Ti4GeSi in P-6m2, hexagonal, pressurized to 6 GPa / DFT (PBEsol) / calculated band gap E_g: 0.00 eV
KAg2PS4 in I-42m, tetragonal, at the lattice parameters of KAg2SbS4 / PBE0 / calculated band gap E_g: 2.73 eV [expt.: unstrained KAg2PS4 (I-42m): band gap = 2.92 eV (powder, optical absorption edge)]